DFT results

1. BaBiSe3 (P212121, #19): hybrid DFT (HSE06) calculated least direct gap 1.52 eV
2. MgSnP2 (I-42d, #122): hybrid DFT (HSE06) calculated least direct gap 2.11 eV
3. Cu2TeCl2 (R3, #146): hybrid DFT (HSE06) calculated least direct gap 1.40 eV, calculated band gap with spin-orbit coupling 1.14 eV
4. Nd2SiI2 (R-3m, #166): HSE06+D3 (remark: 4f levels left out) calculated least direct gap 0.50 eV
5. monoclinic Cu2GeS3: hybrid DFT (HSE06) calculated least direct gap 1.23 eV [lab value: band gap 1.59 eV (exciton photoluminescence)]
6. RaTi2O5 (Pnma, #62): HSEsol calculated least direct gap 4.81 eV, density 6.08 g/cm³, energy above competing phases -6 meV/atom
7. SrIn2As2 (P63/mmc): hybrid DFT (HSE06) calculated least direct gap 0.27 eV
8. Cs2BeTe2 (Ibam, #72): hybrid DFT (HSE06) calculated least direct gap 3.32 eV